Q: What does r2SCAN+D3 give for Heusler Co<sub>2</sub>FeGe?
A: The length of lattice vector a is 5.678 angstrom.
In experiments on it, a = 5.738 Å (298 K).

Q: What does r2SCAN give for inverse perovskite LiBaF<sub>3</sub>?
A: The length of lattice vector a is 3.982 angstrom.
Experiment gives it a = 3.995 Å.

Task: estimate the BLYP result for Ba2V4Te3O18 in C2/c (remark: it relaxed far from the starting structure).
Answer: length of lattice vector a 21.064 angstrom, lattice constant b 6.013 angstrom, length of lattice vector c 15.282 angstrom and beta 99.99 degrees

Task: estimate the vdW-DF2 result for BaSrTi<sub>2</sub>O<sub>6</sub> in Fm-3m, no. 225.
Answer: length of lattice vector a 8.082 angstrom

Q: What does AM05 give for cubic BaF<sub>2</sub>?
A: The length of lattice vector a is 6.178 angstrom.
Measurements on it find a = 6.2 Å (fluorite type).

Q: What does SCAN give for TlPbI<sub>3</sub> in Cmcm, no. 63?
A: The length of lattice vector a is 4.634 angstrom, the lattice constant b is 15.124 angstrom and the length of lattice vector c is 11.855 angstrom.
Experimentally, it has a = 4.622, b = 14.871, c = 11.814 Å (295 K, powder X-ray diffraction, on the paper's own axes).

Q: What does rev-vdW-DF2 give for α-BeCl2 in Ibam?
A: The length of lattice vector a is 5.164 angstrom, the lattice constant b is 9.735 angstrom and the length of lattice vector c is 5.224 angstrom.
When it is measured, a = 5.285, b = 9.807, c = 5.227 Å (diffraction, on the paper's own axes).

Task: estimate the vdW-DF3-opt2 result for delta′-LiAl<sub>3</sub> in Pm-3m, no. 221.
Answer: length of lattice vector a 4.014 angstrom
When it is measured, a = 4.01 Å (δ' (L1_2), precipitate in Al-Li alloys).

Task: estimate the r2SCAN result for Tl2TeBr6 in P4/mnc.
Answer: length of lattice vector a 7.407 angstrom and length of lattice vector c 11.128 angstrom
When it is measured, a = 7.468 Å (X-ray powder diffraction).

Q: What does MS2 give for mixed-valence perovskite CsAuBr3?
A: The length of lattice vector a is 7.760 angstrom and the length of lattice vector c is 11.490 angstrom.
As measured, it has a = 7.787 Å (tetragonal distorted perovskite, single crystal, 298 K, single-crystal X-ray diffraction).

Task: estimate the MS2 result for LiF in Fm-3m.
Answer: length of lattice vector a 3.987 angstrom
In the lab, it shows a = 4.02 Å (sodium chloride structure, 298 K).

Q: What does LAK give for rock-salt CsH in Fm-3m, no. 225?
A: The length of lattice vector a is 6.369 angstrom.
Experiment gives it a = 6.376 Å (rock salt, X-ray diffraction).

Q: What does vdW-DF3-opt2 give for alpha-Bi<sub>2</sub>O<sub>3</sub> in P2<sub>1</sub>/c, no. 14?
A: The length of lattice vector a is 5.902 angstrom, the lattice constant b is 8.112 angstrom, the length of lattice vector c is 7.461 angstrom and the beta is 112.39 degrees.
Experiment gives Bi2O3 (P21/c) a = 5.849, b = 8.164, c = 7.504 Å (alpha, monoclinic, 300 K, synchrotron powder XRD, on the paper's own axes).

Q: What does vdW-DF2 give for C15 YIr<sub>2</sub> in Fd-3m, no. 227?
A: The length of lattice vector a is 7.771 angstrom.
When YIr2 (Fd-3m) is measured, a = 7.518 Å (C15).

Task: estimate the PBE result for K<sub>2</sub>Si<sub>2</sub>O<sub>5</sub> in Cc, no. 9.
Answer: length of lattice vector a 16.810 angstrom, lattice constant b 11.399 angstrom, length of lattice vector c 10.122 angstrom and beta 116.64 degrees

Q: What does r2SCAN-L give for OsTe2 in Pa-3?
A: The length of lattice vector a is 6.468 angstrom.
When it is measured, a = 6.38 Å (C2 (pyrite type), diffraction).

Task: estimate the revPBE+D3 result for orthorhombic CaZrO3 in Pnma.
Answer: length of lattice vector a 5.769 angstrom, lattice constant b 8.009 angstrom and length of lattice vector c 5.573 angstrom
When CaZrO3 (Pnma) is measured, a = 5.761, b = 8.021, c = 5.594 Å (on the paper's own axes).

Task: estimate the AM05 result for Ni<sub>2</sub>SiO<sub>4</sub> in Fd-3m, no. 227.
Answer: length of lattice vector a 8.022 angstrom
When it is measured, a = 8.043 Å (γ (spinel), 296 K, X-ray diffraction).

Task: estimate the MS2 result for Ag2CrO4 in Pnma.
Answer: length of lattice vector a 10.002 angstrom, lattice constant b 6.952 angstrom and length of lattice vector c 5.501 angstrom
Measurements on it find a = 10.065, b = 7.013, c = 5.538 Å (powder X-ray diffraction, on the paper's own axes).

Q: What does r2SCAN+D3 give for CsYHgSe3 in Cmcm?
A: The length of lattice vector a is 4.239 angstrom, the lattice constant b is 15.890 angstrom and the length of lattice vector c is 11.051 angstrom.
In experiments on it, a = 4.223, b = 15.839, c = 10.997 Å (153 K, diffraction, on the paper's own axes).

Q: What does LDA give for Mg<sub>3</sub>Cd in P6<sub>3</sub>/mmc, no. 194?
A: The length of lattice vector a is 6.180 angstrom and the length of lattice vector c is 4.882 angstrom.
As measured, Mg3Cd (P63/mmc) has a = 6.306, c = 5.08 Å (DO19).

Task: estimate the revPBE result for ThS in Fm-3m.
Answer: length of lattice vector a 5.738 angstrom
Measurements on ThS (Fm-3m) find a = 5.671 Å (diffraction).

Task: estimate the BEEF-vdW result for K<sub>3</sub>Cr<sub>2</sub>P<sub>3</sub>S<sub>12</sub> in P2<sub>1</sub>/c, no. 14 (remark: it relaxed far from the starting structure).
Answer: length of lattice vector a 10.055 angstrom, lattice constant b 12.606 angstrom, length of lattice vector c 19.595 angstrom and beta 114.36 degrees

Task: estimate the MS2 result for CsHoZnTe<sub>3</sub> in Cmcm, no. 63.
Answer: length of lattice vector a 4.364 angstrom, lattice constant b 17.123 angstrom and length of lattice vector c 11.543 angstrom
In the lab, CsHoZnTe3 (Cmcm) shows a = 4.376, b = 16.721, c = 11.582 Å (153 K, diffraction, on the paper's own axes).